Calculated properties

| Crystal | Symmetry | System | Theory | Volume per atom [Å3/atom] | experiment |
|---|---|---|---|---|---|
| BeHg4S4Te | R3m | - | PBEsol | 24.7 | - |
| Cs2RbMg3H9 | R-3m | - | r2SCAN | 16.1 | - |
| Zr3TiSe8 | Cm | - | r2SCAN | 23.1 | - |
| LaRh2PtB | P4/mmm | - | OFR2 | 15.6 | - |
| LaPt4Pd | P-6m2 | - | PBEsol | 18.2 | - |
| W5Pb | Cmmm | - | MACE-MPA-0 (machine-learned potential) | 17.2 | - |
| Ir2CuNiAl4 | C222 | - | r2SCAN | 13.1 | - |
| GaAl3P3As | Pmm2 | - | GFN1-xTB (tight binding) | 21.7 | - |
| Mg3CdTe4 | P-43m | -1.5% [111] uniaxial strain | PBEsol | 33.4 | - |
| barium triselenide | P-421m | - | PET-OMat-S+D3(BJ) (machine-learned potential) | 28.0 | volume = 28.15 Å³/atom (diffraction) |
| Pt4Pd6LiAu | I4/mmm | - | HSE12s | 14.9 | - |
| Al2S2Se | C2/m | - | LDA | 20.3 | - |
| Ta2Se | P4/nmm | - | r2SCAN+rVV10 | 18.9 | volume = 18.67 Å³/atom (diffraction) |
| Y3Ga | Pm-3m | - | r2SCAN | 26.5 | - |
| InAl4PAs4 | R3m | +2% biaxial strain in the (0001) plane | PBEsol | 24.1 | - |
| BeZn2SeTe2 | Imm2 | - | PBEsol | 23.9 | - |
| ZnCd5O6 | P31m | - | HSE06 | 15.5 | - |
| Mo3WO12 | P4 | - | r2SCAN | 13.6 | - |
| NbTa3Si2 | Fmm2 | - | PBEsol | 15.9 | - |
| antifluorite dilithium oxide | - | - | PBEsol+D3 | 7.9 | volume = 8.26 Å³/atom (diffraction) |
| zinc telluride | P6422 | -1.6% [1-100] uniaxial strain | PET-MAD-S 1.6 (machine-learned potential) | 25.7 | unstrained ZnTe (F-43m): volume = 28.22 Å³/atom (diffraction) |
| TaNb3Au | Cmmm | - | BEEF-vdW | 18.2 | - |
| 2H-tungsten(IV) selenide | - | +2.25% (0001) biaxial strain | PET-OMat-S+D3(BJ) (machine-learned potential) | 20.7 | unstrained WSe2 (P63/mmc): volume = 20.26 Å³/atom (diffraction) |
| TaVO5 | P-1 | - | PBEsol | 11.0 | TaVO5 (Pnma): volume = 16.19 Å³/atom (diffraction) |